DFT results

With LDA, we obtain for cubic europium(II) fluoride an elastic stiffness coefficient c33 of 136 GPa, an elastic stiffness coefficient c44 of 33.8 GPa and an elastic stiffness coefficient c66 of 33.8 GPa. As measured, it has a C44 of 31.7 GPa (fluorite, single crystal, 77 K, ultrasonic).
Calculations on K₂ZnSn₂Se₆ (potassium zinc tin selenide) in P4/ncc (lattice parameters and atomic positions from r2SCAN+rVV10) with r²SCAN0 yield a computed E_g^dir of 3.44 eV.
With r²SCAN+rVV10, we obtain for EuTiO3 in Pm-3m an elastic stiffness coefficient c33 of 378 GPa, an elastic stiffness coefficient c44 of 108 GPa and an elastic stiffness coefficient c66 of 108 GPa. In experiments on it, the C44 is 116.3 GPa (cubic perovskite, single crystal, 288 K, resonant ultrasound spectroscopy).
Calculations on ErBiW2O9 in Pnma with RPBE yield a ΔH_f of -2.18 eV per atom.